First-principles data

Task: estimate the PBEsol result for Al6Ba4O13 (I-43m).
Answer: V/N 17.4 A^3/atom

Q: What does HSE06 give for dialuminum trisulfide (Al2S3) (R-3c)?
A: The V/N is 17.1 A^3/atom.

Q: What does r2SCAN give for WSn15Zr7RhO48 (P1)?
A: The V/N is 12.3 A^3/atom.

Task: estimate the r2SCAN result for Al2MgSi10O24 (P1).
Answer: V/N 18.4 A^3/atom

Q: What does HSE06 give for AlIn3As4 (R3m)?
A: The V/N is 27.0 A^3/atom.

Task: estimate the r²SCAN+rVV10 result for Ta5S8 (C2/m).
Answer: V/N 18.0 A^3/atom

Q: What does r²SCAN+D4 give for ScSb4Te2 (R-3m)?
A: The V/N is 30.6 A^3/atom.

Task: estimate the r²SCAN+U result for MnNi37O38 (R-3).
Answer: V/N 9.2 A^3/atom

Task: estimate the r²SCAN+rVV10 result for K2Sc9Te12 (P-31m).
Answer: V/N 29.9 A^3/atom

Task: estimate the r²SCAN+rVV10 result for VNa3Se4 (P2_1/c).
Answer: V/N 25.3 A^3/atom

Q: What does r2SCAN give for Bi2Ag37 (P-3)?
A: The V/N is 18.1 A^3/atom.

Task: estimate the r²SCAN+rVV10 result for alpha-copper indium selenide.
Answer: V/N 24.2 A^3/atom
Experiment gives it a volume of 24.29 Å³/atom (diffraction).